Calculated properties

Task: estimate the RS-DDH result for BaSrGa4O8 (barium strontium gallium oxide) (P-31m, trigonal) (using the BaSrAl4O8 cell parameters).
Answer: calculated Eg^dir 6.114 eV

Q: What does GGA-PBEsol give for KLu2TaO6 (potassium lutetium tantalum oxide) (C2/m, monoclinic) (remark: doubtful)?
A: The orientationally averaged effective hole mass (harmonic average) is 1.952 mₑ.

Task: estimate the r²SCAN result for AuAgSe4 (gold silver selenide) (P2/c, monoclinic).
Answer: formation energy -0.1 eV per atom

Task: estimate the MACE-MPA-0 (machine-learned potential) result for MoCu2 intermetallic (P6/mmm, hexagonal).
Answer: G_VRH 77.21 GPa, Hill-averaged Young's modulus 206.5 GPa, C11 322.1 GPa, C12 126.3 GPa, C13 158.7 GPa and C33 385.8 GPa

Q: What does r²SCAN give for Li2CdBr4 (lithium cadmium bromide) (P-42m, tetragonal)?
A: The volumetric mass density is 3.636 g/cm^3, the avg. NN distance rNN is 2.546 Å, the unit-cell parameter a is 5.904 Å, the c-axis lattice parameter is 5.843 Å and the average of the 4 shortest interatomic distances from the Cd site is 2.622 Å.

Task: estimate the SCAN+rVV10 result for In2PdNi intermetallic (P4/mmm, tetragonal).
Answer: density of states within about 0.2 eV of the Fermi energy 0.375 states/eV per atom and average Fermi velocity 8.394 10⁵ m/s

Q: What does HISS give for CdSnGeO5 (C2/c)?
A: The V/N is 13 A^3/atom.

Q: What does r²SCAN give for LaYO4 (lanthanum yttrium oxide) (Cm, monoclinic) (using the LuYO4 cell parameters)?
A: The avg. NN distance rNN is 1.957 Å and the average of the 7 shortest interatomic distances from the La site is 2.364 Å.

Q: What does r²SCAN give for MnCoTe (F-43m)?
A: The density of states within about 0.2 eV of the Fermi energy is 0.425 states/eV per atom, the average Fermi velocity is 4.683 10⁵ m/s, the spin polarization around the Fermi energy is 97.32 % and the largest atomic spin magnetic moment is 3.852 μ_B.

Task: estimate the r²SCAN result for FeGa (Cmcm) (remark: not the ground state).
Answer: net spin moment 1.2 μ_B/atom

Q: What does LDA give for BaLaNbO6Zn (P1, triclinic) (remark: doubtful: it includes the strain energy of another functional's geometry)?
A: The formation energy is -3.1 eV per atom.

Task: estimate the GGA-PBEsol result for KRbH2F4 (I422) (at 4 GPa) (remark: without LO-TO splitting).
Answer: highest-frequency Γ mode without LO–TO splitting 1728 cm⁻¹

Q: What does PET-OMat-S (machine-learned potential) give for CoPd5 intermetallic (P-62m, hexagonal) (under biaxial strain of +2.25% in the (10-10) plane)?
A: The V/N is 15 A^3/atom.

Task: estimate the RS-DDH result for HfZr2C3 (hafnium zirconium carbide) (P3m1, trigonal) (under biaxial strain of +0.8% in the (0001) plane).
Answer: calculated E_gap 0.7 eV

Q: What does r²SCAN give for O3SiZn (C2/m, monoclinic) (remark: without LO-TO splitting)?
A: The highest-frequency Γ mode without LO–TO splitting is 928 cm⁻¹.

Q: What does PET-OMat-S (machine-learned potential) give for MnCr7 intermetallic (I4/mmm, tetragonal)?
A: The G_VRH is 115.2 GPa, the Hill-averaged Young's modulus is 286.0 GPa, the C11 is 330.2 GPa, the C12 is 137.5 GPa, the C13 is 84.35 GPa and the C33 is 385.8 GPa.

Q: What does HSE give for ZrCu3 intermetallic (P6_3/mmc, hexagonal)?
A: The V/N is 15 A^3/atom.

Task: estimate the PBEsol+D3(BJ) result for Cu2GeS2Te (Imm2) (remark: without LO-TO splitting).
Answer: highest-frequency Γ mode without LO–TO splitting 382 cm⁻¹

In the lab, BaTe (Fm-3m) shows a volume of 42.62 Å³/atom (diffraction).
Task: estimate the r2SCAN+D3(BJ) result for B2 BaTe.
Answer: V/N 38 A^3/atom

Q: What does r²SCAN give for LaAgSi (lanthanum silver silicide) (I4_1md, tetragonal) (under biaxial strain of -1.2% in the (001) plane)?
A: The density of states within about 0.2 eV of the Fermi energy is 0.636 states/eV per atom, the E_strained − E_unstrained is 2.992 meV/atom and the average in-plane normal stress (+ tensile, − compressive) is -1.786 GPa.

Q: What does r²SCAN give for Hf2MnRh intermetallic (P4/mmm, tetragonal) (uniaxially strained by +1.6% along [110]) (remark: doubtful)?
A: The average Fermi velocity is 4.308 10⁵ m/s.

Task: estimate the r²SCAN result for InSc2Zr intermetallic (P4/mmm, tetragonal).
Answer: formation energy -0.3 eV per atom

Task: estimate the GGA-PBEsol result for InAlSb2 (P3m1).
Answer: formation energy -0.1 eV per atom

Task: estimate the HISS result for ScRhGa5 (P4/mmm).
Answer: lowest optical-branch frequency at the BZ center (negative for an imaginary mode) 97.87 cm⁻¹